crystal  space group  case  theory  result  expt.
rhombohedral Cs3PS3  R3m, No. 160  uniaxial strain ε = -0.75% along [1-100]  r2SCAN meta-GGA  a-axis lattice constant 10.84 Å; lattice parameter c 7.031 Å; ρ 3.644 g cm⁻³; average nearest-neighbor distance ⟨d_NN⟩ 2.695 Å; shortest Cs–neighbor distance in the first coordination shell 3.459 Å; first-shell Cs bond distance (max.) 4.389 Å  -
In2O3  C2/m  -  PET-OMat-S (machine-learned potential)  atomic volume 12.8 Å3/atom  In2O3 (R-3c): volume = 12.61 Å³/atom (diffraction)